HfZr2S3Se3 [P3m1] by r2SCAN+D3(BJ) => calculated band gap 0.91 eV
hexagonal CrFeNi2P2 [P-62m, hexagonal] by PBEsol => calculated band gap 0.00 eV
cubic cesium thallium trichloride (CsTlCl3) [Fm-3m, cubic], -2% (001) biaxial strain by GLLB-SC => calculated band gap 1.38 eV [observed: unstrained CsTlCl3 (perovskite): optical gap = 2.5 eV (approximate value)]
Al2S2Te [I41md] by LDA => calculated band gap 2.58 eV
SrBi2SnO6 [R32] by HSE06@PBE => calculated band gap 1.52 eV
cubic Cu2AuIn [F-43m, cubic], external pressure of 16 GPa by PBEsol+D3(BJ) => calculated band gap 0.00 eV
ScTaO4 [Cmmm], -2.4% biaxial strain in the (001) plane by PBEsol => calculated band gap 2.54 eV
tetragonal barium indium tantalate (Ba2InTaO6) [P4/mmm, tetragonal] by PBE => calculated band gap 0.63 eV
rhombohedral germanium monoselenide by HSE06@PBE (remark: doubtful: the step to a band edge, which was taken from another method's bands, may not hold here) => calculated band gap 0.29 eV [observed: GeSe (Pnma): band gap = 1.08 eV (powder, optical reflectance)]
orthorhombic tungsten trisulphide (WS3) [Cmce, orthorhombic] by PBE => calculated band gap 0.85 eV
LiNbO3 [Pnma] by PBE => calculated band gap 2.22 eV [observed: LiNbO3 (R3c): optical gap = 3.72 eV (single crystal, undoped)]
Zn2STe [P3m1], -2.25% biaxial strain in the (11-20) plane by revPBE => calculated band gap 0.36 eV [observed: unstrained ZnS0.5Te0.5 (alloy): band gap = 2.36 eV]